Formula & Symmetry & Case & Theory & Remark & Result & measured \\
\hline
Ta$_4$Ru$_3$Co & I4/mmm, No. 139 & - & DFT (r2SCAN) & - & E$_f$ -0.3 eV per atom & - \\
In$_5$GaP$_4$Sb$_2$ & Pmm2, No. 25 & in the In$_5$GaAs$_4$Sb$_2$ lattice & DFT (r2SCAN) & - & mean nearest-neighbour distance 2.658 angstrom; average P-site bond length (4 nearest neighbors) 2.610 angstrom & - \\
LuMoN$_2$ & R-3m, No. 166 & - & PET-OMAD-S (machine-learned potential) & - & arithmetic mean of the Voigt and Reuss shear moduli 154.2 GPa; Young's modulus (Voigt–Reuss–Hill average) 379.6 GPa; second-order elastic constant C$_{11}$ 435.0 GPa; second-order elastic constant C$_{12}$ 141.3 GPa; second-order elastic constant C$_{13}$ 142.9 GPa; second-order elastic constant C$_{33}$ 396.5 GPa & - \\
Y$_6$FeBi$_2$ & P-62m, No. 189 & - & DFT (PBEsol) & - & magnetization M 0.0 μB per atom & - \\
CoPt$_2$Ni$_3$Si$_6$ & P4mm, No. 99 & uniaxial strain ε = +1% along [110] & SG4 & - & average volume per atom 12 Å³/atom & - \\
AuSi & P6$_3$/mmc, No. 194 & - & hybrid DFT (HSE06) & - & calculated bandgap energy 0.0 eV & - \\
Heusler FeCo$_2$Ge & - & -1% (001) biaxial strain & mBEEF & - & magnetization M 1.5 μB per atom & unstrained FeCo2Ge (Fm-3m): saturation moment per atom 1.39 μB (at 4.2 or 5 K) \\
CoNi$_3$Cu$_2$ & P3m1, No. 156 & uniaxial strain ε = -1.2% along [11-20] & EAM (force field) & - & strain energy 1.076 meV atom⁻¹; applied uniaxial stress (σ > 0 for tension) -2.600 GPa & - \\
HfAl2F8 & C2/m & +1% biaxial strain in the (010) plane & DFT (PBEsol) & doubtful & electron band mass 6.41 m_e & - \\
BiGaSeO6 & P312 & - & DD-r²SCANH & - & calculated smallest direct gap 3.659 eV & - \\
tetragonal InTe & I4/mcm & -0.8% biaxial strain in the (100) plane & hybrid DFT (HSE06) & - & average volume per atom 33 Å³/atom & unstrained InTe (Fm-3m): volume 29.22 Å³/atom (diffraction) \\
Au$_3$Cu$_4$In$_2$ & C2/m, No. 12 & - & vdW-DF3-opt2 & - & near-Fermi-level density of states (DOS, window half-width ≈ 0.2 eV) 0.290 states/eV per atom & - \\